DFT results

Task: estimate the LDA result for Ti4CN3 [No. 221].
Answer: ΔHf -1.87 eV per atom

Task: estimate the r2SCAN result for V18Ga6C12O [No. 189] (nonmagnetic calculation).
Answer: ΔHf -0.57 eV per atom

Task: estimate the r2SCAN result for HfPd6Pb [P4/mmm].
Answer: ΔHf -0.61 eV per atom

Task: estimate the r2SCAN result for ScZr4N [No. 15].
Answer: ΔHf -0.67 eV per atom

Q: What does r2SCAN+rVV10 give for AgTi6S12 [No. 162]?
A: The ΔHf is -1.45 eV per atom.

Q: What does r2SCAN give for TaWNi6 [No. 25]?
A: The ΔHf is -0.21 eV per atom.

Task: estimate the r2SCAN result for BaRhSn [No. 129].
Answer: ΔHf -0.64 eV per atom

Task: estimate the r2SCAN result for Ti8V24BC8 [No. 6] (nonmagnetic calculation).
Answer: ΔHf -0.36 eV per atom

Task: estimate the PBE0 result for Ca3Ti8SnF40 [No. 8].
Answer: ΔHf -3.59 eV per atom

Task: estimate the r2SCAN result for YTaSi2 [R-3m].
Answer: ΔHf -0.43 eV per atom

Task: estimate the r2SCAN+rVV10 result for 2H-cadmium iodide.
Answer: ΔHf -0.70 eV per atom
As measured, it has a formation enthalpy of -204 kJ/mol (CdI2 type).

Q: What does r2SCAN+rVV10 give for BiGaTeO6 [P-31c]?
A: The ΔHf is -1.55 eV per atom.

Task: estimate the r2SCAN result for zinc oxide [No. 131].
Answer: ΔHf -1.29 eV per atom
In the lab, ZnO (hexagonal, P63mc) shows a formation enthalpy of -1.816 eV/atom (298 K).

Q: What does r2SCAN give for Al2Ge2O7 [No. 162]?
A: The ΔHf is -2.48 eV per atom.

Task: estimate the PBEsol result for ZrAl4C4 [No. 164].
Answer: ΔHf -0.28 eV per atom

Q: What does r2SCAN give for NdRuGe [No. 129]?
A: The ΔHf is -0.72 eV per atom.

Task: estimate the r2SCAN+rVV10 result for Ba5YO6 [No. 12].
Answer: ΔHf -2.93 eV per atom

Task: estimate the r2SCAN result for ScHfN2 [No. 194].
Answer: ΔHf -2.04 eV per atom

Task: estimate the r2SCAN result for ScAs5 [No. 11].
Answer: ΔHf -0.37 eV per atom

Task: estimate the r2SCAN+rVV10 result for BiAsTe3 [No. 11].
Answer: ΔHf -0.08 eV per atom

Task: estimate the r2SCAN+rVV10 result for LiGe3SbTe5 [No. 8] (nonmagnetic calculation).
Answer: ΔHf -0.22 eV per atom

Task: estimate the r2SCAN0 result for Sr24Hf5SnO36 [No. 147].
Answer: ΔHf -3.14 eV per atom

Q: What does r2SCAN+rVV10 give for lead-tin yellow type I (Pb2SnO4) [No. 135]?
A: The ΔHf is -1.58 eV per atom.

Q: What does r2SCAN give for CaZrNi2As2 [No. 164]?
A: The ΔHf is -0.97 eV per atom.

Task: estimate the OFR2 result for Fe8Al [No. 139].
Answer: ΔHf -0.07 eV per atom

Task: estimate the r2SCAN+rVV10 result for BaCaGe [No. 62].
Answer: ΔHf -0.73 eV per atom

Q: What does r2SCAN give for CaTi3O [No. 63]?
A: The ΔHf is -0.97 eV per atom.

Task: estimate the r2SCANh result for Zr7TiO8Se8 [No. 146].
Answer: ΔHf -2.60 eV per atom

Task: estimate the r2SCAN+U result for calcium manganite [No. 62].
Answer: ΔHf -2.54 eV per atom
Experiment gives it a formation enthalpy of -1238 kJ/mol (powder).

Task: estimate the BEEF-vdW result for Ca2PdIn8 [No. 123].
Answer: ΔHf -0.33 eV per atom

Q: What does r2SCAN give for ScAl7V24O72 [No. 2]?
A: The ΔHf is -2.66 eV per atom.

Q: What does r2SCAN+rVV10 give for La3Pt4Zn4 [No. 71]?
A: The ΔHf is -0.94 eV per atom.